First-principles data

MgReF$_{6}$ (space group R$\bar{3}$, rhombohedral), at a pressure of 10 GPa | DFT (r2SCAN) | lattice parameter along the a axis: 4.689 angstrom | lattice parameter c: 13.59 angstrom | density: 6.245 g/cm3 | mean NN distance: 1.927 angstrom | ⟨d$_{NN}$⟩ (Re site, 6-fold coordination): 1.953 angstrom
Hg$_{3}$SSe$_{2}$ (space group P3m1, trigonal), +1% [0001] uniaxial strain | DFT (r2SCAN) | lattice parameter along the a axis: 4.303 angstrom | lattice parameter c: 21.42 angstrom | density: 7.656 g/cm3 | mean NN distance: 2.636 angstrom | shortest Se–X distance (X in the first shell): 2.668 angstrom | longest Se bond length in the first coordination shell: 2.702 angstrom
TiMo$_{3}$ (space group Fm$\bar{3}$m, cubic), biaxial ε$_{∥}$ = +3%, (111) plane | DFT (r2SCAN) | lattice parameter along the a axis: 6.361 angstrom | density: 8.685 g/cm3 | mean NN distance: 2.643 angstrom | shortest Ti–X distance (X in the first shell): 2.643 angstrom | longest Ti bond length in the first coordination shell: 2.790 angstrom | strain component in the direction normal to (111): -3.065 %
LaIr2Ga2 (space group P4/nmm) | DFT (r2SCAN) | lattice parameter along the a axis: 4.314 angstrom | lattice parameter c: 10.17 angstrom | density: 11.63 g/cm3 | mean NN distance: 2.657 angstrom
C$_{20}$H$_{8}$S$_{2}$ (space group P2$_{1}$/c, monoclinic), at a pressure of 4.5 GPa | r2SCAN+D3(BJ) (remark: doubtful: two programs disagree under rVV10) | lattice parameter along the a axis: 9.488 angstrom; vs observed: C20H8S2 (P21/c): a = 9.659, b = 4.373 Å (single crystal, 173 K, single-crystal X-ray diffraction, on the paper's own axes)
ordered Sc$_{2}$Cd$_{0.5}$Zn$_{0.5}$Cu (space group R$\bar{3}$m, rhombohedral), biaxial ε$_{∥}$ = -0.75%, (0001) plane | DFT (r2SCAN) | lattice parameter along the a axis: 4.683 angstrom | lattice parameter c: 23.25 angstrom | density: 5.469 g/cm3 | mean NN distance: 2.832 angstrom | shortest Cd–X distance (X in the first shell): 2.910 angstrom | longest Cd bond length in the first coordination shell: 3.312 angstrom
RuCoNiCu$_{2}$Al$_{5}$ (space group Amm2, orthorhombic), -1.2% [001] uniaxial strain | DFT (PBEsol) | lattice parameter along the a axis: 2.996 angstrom | lattice parameter b: 4.071 angstrom | lattice parameter c: 20.17 angstrom | density: 6.488 g/cm3 | mean NN distance: 2.493 angstrom | shortest Co–X distance (X in the first shell): 2.434 angstrom
Sr$_{2}$NiTaO$_{6}$ (space group Fm$\bar{3}$m, cubic), spin polarisation off | DFT (r2SCAN) | lattice parameter along the a axis: 7.828 angstrom | density: 7.075 g/cm3 | mean NN distance: 2.109 angstrom
C$_{4}$H$_{12}$Ag$_{2}$N$_{4}$O$_{8}$Pt (space group P2$_{1}$/c, monoclinic), at a pressure of 2 GPa | HSE06+D3 | lattice parameter along the a axis: 3.424 angstrom | lattice parameter b: 8.965 angstrom | lattice parameter c: 19.73 angstrom | density: 3.645 g/cm3 | mean NN distance: 1.206 angstrom | shortest H–X distance (X in the first shell): 1.010 angstrom
ordered Ta$_{2.75}$Nb$_{0.25}$Cr (space group Pm$\bar{3}$m, cubic), -1% [111] uniaxial strain | DFT (r2SCAN) | lattice parameter along the a axis: 6.396 angstrom | density: 14.55 g/cm3 | mean NN distance: 2.739 angstrom | shortest Nb–X distance (X in the first shell): 2.739 angstrom | longest Nb bond length in the first coordination shell: 2.769 angstrom | average strain perpendicular to the loading direction: 0.443 %
manganese diselenide (MnSe$_{2}$) (space group P$\bar{3}$m1, trigonal), ferromagnetic alignment | rev-vdW-DF2 | lattice parameter along the a axis: 3.481 angstrom | lattice parameter c: 5.686 angstrom | density: 5.924 g/cm3 | mean NN distance: 2.459 angstrom
Zr$_{2}$Mo$_{2}$CrC$_{5}$ (space group R3m, rhombohedral), +2% [0001] uniaxial strain | DFT (r2SCAN) | lattice parameter along the a axis: 3.152 angstrom | lattice parameter c: 38.86 angstrom | density: 7.248 g/cm3 | mean NN distance: 2.207 angstrom | shortest C–X distance (X in the first shell): 2.150 angstrom | longest C bond length in the first coordination shell: 2.319 angstrom